Calculated properties

Within PET-MAD-S 1.6 (machine-learned potential), PbGe [P6<sub>3</sub>mc] is found to have an atomic volume of 32.2 Å^3/atom. Within GFN1-xTB (tight binding), a 2D sheet of CuBr (at the lattice parameters of CuI) is found to have a calculated E<sub>g</sub>^dir of 3.030 eV. Sn<sub>2</sub>GeTe<sub>3</sub> [P-3m1] was studied in MS2, where its atomic volume equals 29.1 Å^3/atom. CoPt<sub>2</sub>NiSi<sub>4</sub> [Pm] (at 1.5 gigapascals) was studied in MACE-MPA-0 (machine-learned potential), where its atomic volume equals 13.4 Å^3/atom. Within PBEsol, CrB-type NiB (uniaxially strained by -1.5% along [001]) is found to have a lattice constant a of 2.918 angstrom, a b of 7.315 angstrom, a c of 2.925 angstrom, a density ρ of 7.395 g/cm^3, a mean nearest-neighbor separation of 1.928 angstrom and a shortest B–neighbor distance in the first coordination shell of 1.774 angstrom. When NiB (oC8, Cmcm) is measured, a = 2.93 Å (on the paper's own axes). When unstrained NiB (CrB type, Cmcm) is measured, the density is 7.13 g/cm³. Co<sub>2</sub>SO<sub>6</sub> [P4<sub>2</sub>/mnm] was studied in PBE+U, where its lattice constant a equals 4.365 angstrom and its c equals 8.613 angstrom. Within PBE, ScTaFe<sub>3</sub>Pt<sub>3</sub> [P-4m2] (-1% (001) biaxial strain) is found to have a DOS within ~0.2 eV of E<sub>F</sub> of 0.584 states/eV per atom, a spin polarization near the Fermi level of -84.62 %, a maximum site-projected spin moment of 2.283 Bohr magnetons, an E<sub>strained</sub> − E<sub>unstrained</sub> of 2.577 meV atom⁻¹ and a ⟨σ<sub>∥</sub>⟩ (tension positive) of -2.962 GPa. Sc2Fe17C3 [R-3m] (+2.4% uniaxial strain along [0001]) was studied in PBEsol, where its lattice constant a equals 8.254 angstrom, its c equals 12.58 angstrom, its density ρ equals 7.219 g/cm^3, its mean nearest-neighbor separation equals 2.026 angstrom, its shortest Fe–neighbor distance in the first coordination shell equals 1.815 angstrom and its longest Fe–X distance (X = first-shell neighbor) equals 2.998 angstrom. Within PBEsol, Zr<sub>3</sub>TiPt<sub>4</sub>Si<sub>4</sub> [Pm] (under biaxial strain of +2% in the (001) plane, other dimensions fixed) (remark: doubtful: the average over energy may be far from the value at the Fermi level itself, and can even change the other way) is found to have a DOS within ~0.4 eV of E<sub>F</sub> of 0.368 states/eV per atom. ordered Ge<sub>1.5</sub>Si<sub>1.5</sub>N<sub>4</sub> [C2] (under biaxial strain of +3% in the (001) plane, other dimensions fixed) was studied in PBE+D3, where its calculated E<sub>g</sub>^dir equals 2.479 eV. Within r2SCAN, LaNi<sub>2</sub>Si [R-3m] is found to have a lattice constant a of 3.987 angstrom, a c of 15.10 angstrom, a density ρ of 6.815 g/cm^3, a mean nearest-neighbor separation of 2.509 angstrom, a shortest Si–neighbor distance in the first coordination shell of 2.349 angstrom and a longest Si–X distance (X = first-shell neighbor) of 2.349 angstrom. Experiment gives LaNi2Si (R-3m) a = 4.026, c = 15.066 Å (293 K, diffraction). NbPI [P-6m2] (+1.5% (0001) biaxial strain) was studied in PBE+D3(BJ), where its DOS within ~0.2 eV of E<sub>F</sub> equals 1.086 states/eV per atom, its E<sub>strained</sub> − E<sub>unstrained</sub> equals 2.275 meV atom⁻¹ and its ⟨σ<sub>∥</sub>⟩ (tension positive) equals 0.611 GPa.